First-principles data

Nb₂N (P-31m, No. 162), V_N–H complex, the lowest of the inequivalent N sites, H next to 6 Nb by r2SCAN => Bader charge of H -0.68 e, Bader volume of H 4.8 Å³
HMe-amd adsorbed on Si-terminated NiSi2(111), HMe-amd: N,N'-dimethylacetamidine by rev-vdW-DF2 => zero-point energy change on adsorption 0.07 eV, net Bader charge on the adsorbate -0.10 e, work function change on adsorption (one adsorbate per 1.15 nm²) -1.67 eV, highest harmonic wavenumber of the adsorbate 3075 cm-1
SiO₂ on (001)-oriented Si, Si dangling bond (backed by three Si, a model of the Pb1 centre) with N in place of the Si (charge 0; 1.2 Å into the Si from the interface; nearest its centre are N at 0.0 Å, Si at 1.8 Å and Si at 1.8 Å) in a stack by PBEsol on HSE06 geometries (remark: atoms' shifts narrowly missed their lab check; one small model of the interface) => initial-state Si 2p binding-energy shift caused by the defect (one atom 3.7 Å from the defect's centre) 0.08 eV, initial-state Si 2p binding-energy shift caused by the defect (one atom 3.8 Å from the defect's centre, the 3rd highest in value of 3 sorts there) -0.05 eV, initial-state Si 2p binding-energy shift caused by the defect (one atom 3.8 Å from the defect's centre, the 2nd highest in value of 3 sorts there) 0.01 eV, initial-state Si 2p binding-energy shift caused by the defect (mean over 3 atoms 3.8 Å from the defect's centre, the highest in value of 3 sorts there) 0.14 eV, initial-state Si 2p binding-energy shift caused by the defect (one atom 3.9 Å from the defect's centre) 0.07 eV, initial-state O 1s binding-energy shift caused by the defect (one atom 3.9 Å from the defect's centre) -0.09 eV
methylated amorphous SiO₂ as a model for SiOCH, with 2.8 Si–CH₃ nm⁻² and 1.4 OH nm⁻², MoO2Cl2 adsorbed on a full inhibitor layer of butylphosphonic acid (bound by BuPO3H2 + OH* → PC4H10O3* + H2O; 0.7 per nm²), 1.45 nm² cell by transition-state theory on rev-vdW-DF2//r2SCAN+rVV10 (remark: not checked against measurements; one patch of a glass that a learned potential made; the slab may have a lower form; with estimated vibrations) => Arrhenius activation energy of molecular desorption (400 °C) 0.71 eV, log10 of the rate constant of molecular desorption in s⁻¹ (250 °C) 10.4, log10 of the rate constant of molecular desorption in s⁻¹ (400 °C) 12.0, log10 of the rate constant of molecular desorption in s⁻¹ (550 °C) 12.9
NiSi (Pnma, No. 62), substitutional F on the Si site by r2SCAN + defect scattering theory (remark: not checked against measurements) => residual resistivity in the dilute limit (averaged over directions) 28.4 μΩ cm per at.%, residual resistivity in the dilute limit (along a) 26.4 μΩ cm per at.%, residual resistivity in the dilute limit (along b) 26.5 μΩ cm per at.%, residual resistivity in the dilute limit (along c) 32.3 μΩ cm per at.%
Co_6 cluster adsorbed on Ru(0001), unreacted with the surface by r2SCAN+rVV10 (remark: this method missed its lab check; the program warned about an electronic state) => energy of the heaped or upright form less the flat-lying form 1.06 eV
CoSi₂(310) surface (Fm-3m, No. 225) by optB88-vdW//rev-vdW-DF2 (remark: not checked against measurements) => work function 4.84 eV; vs measured: CoSi2 (Fm-3m): work function 4.77 eV (photoemission in ultrahigh vacuum)
amorphous InGaO_x (In/Ga = 2/1), H atom (of a hydroxyl; nearest O at 0.978 and 1.81 Å; its O has Ga at 1.91 Å (which has 5 O), Ga at 2.08 Å (5 O), In at 2.52 Å (6 O)) at interstitial H (charge +1; as a hydroxyl; nearest metals Ga at 2.4 Å, In at 2.4 Å, Ga at 2.6 Å, Ga at 2.6 Å and In at 2.8 Å) by HSE06 on r2SCAN geometries (remark: such values missed their lab check, which had only other elements; a learned potential made the glass; includes a lasting rearrangement of the glass) => quadrupole coupling C_Q of ²H 0.250 MHz, field-gradient asymmetry η 0.10
gas-phase ion-pair dissociation e⁻ + Si(SiH₃)Cl → Si(SiH₃)⁺ + Cl⁻ + e⁻ by CCSD(T)//ωB97X-D3(BJ) (remark: not checked against measurements) => thermochemical threshold energy at 0 K 8.39 eV
β-Si3N4(0001) with 6.0 NH2 and 6.0 NH per nm², reaction Hf-N-H* + AlMe3 → Hf-N-AlMe2* + CH4 (next cycle's ligand exchange; following N-H* + HfCl4 → N-HfCl3* + HCl and then N-HfCl3* + NH3 → N-HfCl2(NH2)* + HCl and then N-HfCl2(NH2)* + NH3 → N-HfCl(NH2)2* + HCl and then N-HfCl(NH2)2* + NH3 → N-Hf(NH2)3* + HCl; the grafted Hf is bonded to one N and two NH2 of the surface), 1.50 nm² cell by r2SCAN+rVV10 => H-C distance at the transition state (a bond that the reaction forms) 1.56 Å, Al-N distance at the transition state (a bond that the reaction forms) 2.01 Å, N-H distance at the transition state (a bond that the reaction breaks) 1.20 Å, Al-C distance at the transition state (a bond that the reaction breaks) 2.50 Å, lower bound on the transition state's imaginary frequency 988 cm-1
HF-promoted aqueous hydrolysis of Si(OH)₂F-F at the Si-F bond, 3 further explicit waters, etchant at 1 mol/L, associative path by ωB97M-V/C-PCM//B3LYP-D4 (remark: this method missed its lab check) => Gibbs energy of the reactant complex relative to the separated reactants (25 °C) 17.1 kJ/mol, Gibbs energy of the first transition state relative to the separated reactants (Si-O forms and H transfer, 25 °C) 38.5 kJ/mol, Gibbs energy of the intermediate relative to the separated reactants (adduct, 25 °C) 31.0 kJ/mol, Gibbs energy of the second transition state relative to the separated reactants (Si-F breaks and 4 H transfers, 25 °C) 70.5 kJ/mol, Gibbs energy of the product complex relative to the separated reactants (25 °C) 46.0 kJ/mol
elementary step Al(N(CH₃)₂)2* + TiBr₄* → Al(N(CH₃)₂)2Br* + TiBr₃* on γ-TiAl(110) with Al termination by harmonic transition-state theory on rev-vdW-DF2 (remark: this method missed its lab check on barriers; the program warned about an electronic state; close to its periodic image, so may depend on the cell's size) => log10 of the backward rate constant in s⁻¹ (300 °C, per site at unit coverages) 10.6
Al at the Σ3(111)[1-10] coherent twin boundary in fcc Rh, substituting for Rh, 3.2 solute atoms per nm² by r2SCAN + Landauer transport (remark: this method missed its lab check on pure metals' clean boundaries; may not be converged) => specific resistance added to the clean boundary's 0.229 fΩ m², specific resistance 0.302 fΩ m², mean electron reflection probability 40.1 %, Landauer conductance per area 1.325 ×10¹⁵ S/m²
an O vacancy with added F near the interface of amorphous SiO2 on amorphous InGaZnO4 (model 2), 1.7 Å into the amorphous SiO2 from interface 1 by r2SCAN (remark: one site in one model; a nearby site is lower; a lower state of another sort isn't counted; not checked against measurements) => binding energy (positive if bound) relative to a free F atom (Fermi level at the CBM of amorphous InGaZnO4) 6.24 eV
clean α-Al₂O₃(0001) surface, surface O atom (bonded to 5 Al; 2.1 Å below the adsorbate-free surface's top heavy atom; one of 3 alike) beside reacted SiMeCl3 (split into CH3Cl2Si (on Al and O) and Cl (on Al)), coverage 0.73 per nm² by r2SCAN ΔSCF on r2SCAN+rVV10 geometries (remark: its lab check passed, but had no case like this; other products may be lower) => core-level O 1s binding energy (from the vacuum level of the adsorbate-free surface, calibrated to one measured line) 535.95 eV, core-level O 1s binding-energy shift (relative to the substrate's own line) 0.61 eV, initial-state part of the O 1s shift (relative to the substrate's own line) 0.67 eV, final-state (screening) part of the O 1s shift (relative to the substrate's own line) -0.06 eV
epitaxial Co strained to the in-plane lattice of Pd(111) by RPBE (remark: the same calculation in r2SCAN+rVV10 missed its lab check on wetting; the slab's magnetism may be an artefact) => energy per atom to add monolayer 1 from the unstrained bulk metal (negative if it wets) 0.56 eV, energy per atom to add monolayer 2 from the unstrained bulk metal 0.05 eV, energy per atom to add monolayer 3 from the unstrained bulk metal 0.29 eV, change in surface energy from the first monolayer, against the bulk metal 1.30 J/m², binding energy per atom of the first monolayer against free atoms (positive if bound) 3.79 eV, energy per atom to bury the first monolayer under the substrate's top layer -0.57 eV
gaseous AlHI, name: hydridoiodoaluminium by ωB97M-V without VV10//ωB97X-D3(BJ) (remark: not checked against measurements) => mean static electronic polarizability 10.9 Å³
WCl₂⁻ formation by electron attachment to gas-phase WFCl₂ with loss of a neutral fluorine atom by PBE0-D3(BJ)//ωB97X-D3(BJ) (remark: not checked against measurements; a ground state's spin is unsure) => thermochemical threshold energy at 0 K 3.84 eV
amorphous InGaZnO₄ generated with a cooling rate of 3 K/ps, Ga atom (bonded to 5 O; 2.41 Å from the defect) at interstitial H (charge +1; as a hydroxyl; nearest metals Zn at 2.3 Å, Ga at 2.4 Å, Zn at 2.4 Å, In at 2.6 Å and Zn at 2.7 Å) by HSE06 on r2SCAN geometries (remark: such values missed their lab check; a learned potential made the glass) => quadrupole coupling C_Q of ⁷¹Ga 12.3 MHz
the gas-phase dissociative electron attachment e⁻ + Mo(acac) → Mo + acac⁻, acac: acetylacetonato by r2SCAN-D4//ωB97X-D3(BJ) (remark: not checked against measurements; a ground state's spin is unsure) => thermochemical threshold energy at 0 K 0.35 eV
a shorted capacitor of wurtzite Al0.75Sc0.25N (0001) between Cu(111) electrodes, 8 cation planes thick, ordered alloy with zigzag chains of the rarer cation, fcc Cu strained to fit the film, abrupt single-domain model by RPBE on r2SCAN+rVV10 geometries (remark: not checked against measurements) => out-of-plane electric field in the film (negative if it opposes the polarization) 0.4 MV/cm
gas-phase protolysis Ir(MeCp)(chd) + HCl → Ir(chd)Cl + MeCpH, MeCpH: 1-methylcyclopentadiene, chd: 1,3-cyclohexadiene by ωB97X-D3(BJ) => Ir-Cl distance (new bond in the first product) 2.24 Å, Ir-Cl Mayer bond order (new bond in the first product) 0.96, Hirshfeld charge on the Ir in the first product 0.15 e, H-C distance (new bond in the second product) 1.11 Å, H-C Mayer bond order (new bond in the second product) 0.92
elementary step CH₃C(CH₃)N* + O* → CH₃C(CH₂)N* + OH* on Mo(110) by rev-vdW-DF2 (remark: not checked against measurements) => reaction energy (each species adsorbed separately) 0.46 eV
diamond cubic Si (Fd-3m), Cu on Si's site, in its lowest form at each charge by r2SCAN (remark: the spin is unsure) => transition level above valence band (-1/-2) 0.76 eV, pressure coefficient of the transition level's height above the valence band (-1/-2) 3 meV/GPa, pressure coefficient of the transition level's depth below the conduction band (-1/-2) -20 meV/GPa; vs measured: Si (Fd-3m): defect level below the conduction band 0.16 eV (for Cu, double acceptor, substitutional)